Calculated properties

BaMn2O4 (space group No. 63)
functional: r2SCAN
net magnetization: 1.1 μ_B/atom

rock-salt scandium bismuthide
functional: PBE
cell volume per atom: 27 Å^3/atom

CoO (cobalt monoxide) (space group No. 36)
functional: rigid-ion Morse (force field)
remark: doubtful: it relaxed to a cell whose proportions differ from the given one's by over 8%
cell volume per atom: 12 Å^3/atom
measured: CoO (Fm-3m): volume = 9.71 Å³/atom (diffraction)

Pd4GeSi3 (space group No. 146)
functional: PBE
remark: doubtful: it includes the strain energy of another functional's geometry
E_form: -0.3 eV/atom

gamma′-Fe4C (space group Pm-3m), +0.8% uniaxial strain along [110]
functional: PBEsol
density of states within about 0.2 eV of the Fermi energy: 1.037 states/eV per atom
spin polarization P close to the Fermi level: -75.58 %
largest single-site spin moment (m_max): 2.975 μ_B

InVAs2I2 (space group Cm)
functional: PBE+D3(BJ)
net magnetization: 0.2 μ_B/atom

TiMo2SnSe8 (space group No. 12), -2% uniaxial strain along [001]
functional: PBEsol
lattice constant a: 11.88 Å
b-axis lattice constant: 6.741 Å
c-axis length: 7.601 Å
density: 6.222 g/cm³
nearest-neighbor distance averaged over all atoms: 2.543 Å
smallest first-neighbour distance of tin: 2.735 Å

Re4S5Se3 (space group No. 8)
functional: PBE+D3(BJ)
cell volume per atom: 18 Å^3/atom

Mg6S4SeTe (space group P3m1)
functional: PET-OMat-S (machine-learned potential)
c44: 14.01 GPa

In3Ga4AlSe8 (space group No. 156), +1% uniaxial strain along [1-100]
functional: PBE+D3(BJ)
cell volume per atom: 26 Å^3/atom

BaSrZr2O6 (space group No. 123), +1.5% biaxial strain in the (001) plane
functional: PET-MAD-S 1.6 (machine-learned potential)
strain energy: 7.053 meV atom⁻¹
average in-plane stress (σxx + σyy)/2 (tensile > 0): 4.997 GPa

Cd2SeTe (space group P-6m2)
functional: revPBE
density of states within about 0.2 eV of the Fermi energy: 0.136 states/eV per atom

Na2LiTe3 (space group No. 63)
functional: PBEsol
density of states within about 0.4 eV of the Fermi energy: 0.348 states/eV per atom

BaSrHfSnO6 (space group No. 82)
functional: r2SCAN
cell volume per atom: 14 Å^3/atom

β-gallium(II) selenide, -0.75% biaxial strain in the (0001) plane
functional: PBE+D3(BJ)
out-of-plane strain normal to (0001): 0.403 %

GeSi3O8 (space group No. 149), P312 order with 38% unlike pairs
functional: PBEsol
E − E(P3 ordering): -0.514 meV atom⁻¹